Simulation summary

crystal	space group	system	lab value	theory	remark	volume [Å³/atom]
Cs2RbTlCl4	I4/mmm	-1% uniaxial strain along [001]	-	r2SCAN0	-	38.5
AgSnF$_6$	P$\bar{1}$	+3% (001) biaxial strain	unstrained AgSnF6 (P-1): volume = 14.73 Å³/atom (diffraction)	DFT (PBEsol)	doubtful: two programs disagree under PBEsol	16.0
Ba$_2$Cu$_3$	R$\bar{3}$m	-	-	DFT-LDA	-	25.8
GaB	R3m	-	-	HISS	-	12.0
Ca$_2$TeO	P4/mmm	-	-	SOGGA	-	23.8
Sr$_2$SnSiO$_6$	P2$_1$	-	-	DFT (PBEsol)	-	15.2
TaPdGe	P6$_3$mc	-	-	r2SCAN meta-GGA	-	15.9
Nb4CN3	Pmm2	-	-	LAK	-	11.6
PbSb$_2$O$_6$	C2/m	-	PbSb2O6 (P-31m): volume = 14.49 Å³/atom (diffraction)	HSEsol	-	14.9
rhombohedral InSe	-	-	-	PET-OMAD-S+D3(BJ) (machine-learned potential)	-	27.3
Sc$_2$InC	R$\bar{3}$m	-	-	r2SCAN meta-GGA	-	18.5
Cd$_2$HgZnSTe$_3$	Amm2	-	-	r2SCAN meta-GGA	-	31.0
LuScZnIn	I4/mmm	-	-	PET-OMAD-S (machine-learned potential)	-	21.0
Hf$_2$Mo$_3$Cr	R$\bar{3}$m	-	-	WC	-	16.9
LuZr$_3$	P4/mmm	-	-	PET-OMat-S (machine-learned potential)	-	24.5
L12 Fe$_3$Pt	Pm$\bar{3}$m	+3% (111) biaxial strain	unstrained Fe3Pt (Pm-3m): volume = 12.97 Å³/atom (diffraction)	r2SCAN meta-GGA	-	13.3
ReVS3Te	P3m1	-	-	SCAN+rVV10	-	19.7
Al$_3$N$_2$As	P3m1	-	-	HSE06 hybrid DFT	-	13.8
Ag$_3$AuTeSe	R3	+1.6% (0001) biaxial strain	-	r2SCAN meta-GGA	-	24.7
Cs$_2$SeF$_2$Br$_2$Cl$_2$	Fmmm	-	-	DFT-LDA	-	26.6
CO$_2$	R$\bar{3}$m	under 1.5 GPa	CO2 (Pa-3) at ambient pressure: volume = 14.82 Å³/atom (150 K, diffraction)	rVV10	-	12.6
RuPt$_3$	Pm$\bar{3}$m	-	-	DFT-LDA	-	14.3
KSrI$_3$	Cmcm	under 2 GPa	-	DFT (PBEsol)	-	38.1
PbHg4Te5	Imm2	-	-	r2SCAN meta-GGA	-	37.7